DFT results

## ErPt3 [Pm-3m]
LAK results
lattice parameter along the a axis: 4.131 Å
observed: a = 4.05 Å (ordered Cu3Au type)

## rhombohedral BiFeO3 [#161]
HSEsol results
calculated bandgap: 3.44 eV

## Na2SO3 [P-3]
r2SCAN meta-GGA results
enthalpy of formation: -1.79 eV/atom
observed: formation enthalpy = -1100.8 kJ/mol (298 K)

## Na2Ga2GeS6 [Fdd2]
r2SCAN+D3 results
calculated lowest direct bandgap: 3.31 eV
observed: band gap = 3.1 eV (orthorhombic)

## FeSi-type OsSi [#198]
r2SCAN meta-GGA results
binding energy per atom relative to free atoms: 6.73 eV/atom

## NaFeO2 [Pna21]
rVV10 results
remark: in its own antiferromagnetic order
magnetic moment: 0.00 μB/atom
observed: NaFeO2 (R-3m): saturation moment per atom = 1.25 μB (in a saturating field, pulsed-field magnetization to 25 T)

## magnetoplumbite-type BaFe12O19
LAK results
lattice parameter along the a axis: 5.933 Å
c lattice constant: 23.346 Å
observed: a = 5.9, c = 23.2 Å (magnetoplumbite, M, 298 K)

## rock-salt CaTe [#225]
SCAN results
bulk modulus B: 40 GPa
observed: bulk modulus = 41.8 GPa (high-pressure X-ray diffraction)

## corundum-type Mg4Nb2O9
r2SCAN meta-GGA results
high-frequency dielectric constant: 3.80

## Bi12SiO20 [I23]
revTPSS results
lattice parameter along the a axis: 10.096 Å
observed: a = 10.104 Å (cubic, 296 K)

## wurtzite CdS [P63mc]
r2SCAN+D4 results
enthalpy of formation: -0.81 eV/atom
observed: formation enthalpy = -161.9 kJ/mol (greenockite, 298.15 K)

## orthorhombic Cs3Cu2I5 [#62]
rev-vdW-DF2 results
mean atomic volume: 41.6 Å³ per atom
observed: volume = 42.57 Å³/atom (diffraction)

## sylvanite AgAuTe4
r2SCAN0 results
calculated bandgap: 0.90 eV
observed: band gap = 0 eV (metallic, no gap)

## orthorhombic ZnSb [#61]
SCAN results
second-order elastic constant C33: 101 GPa
second-order elastic constant C44: 21.7 GPa
second-order elastic constant C66: 36.9 GPa

## ErPt2 Laves phase
vdW-DF2 results
lattice parameter along the a axis: 7.878 Å
observed: a = 7.575 Å (diffraction)

## orthorhombic Bi2I4O13 [#19]
r2SCAN+rVV10 results
mean atomic volume: 15.4 Å³ per atom
observed: volume = 15.62 Å³/atom (163 K, diffraction)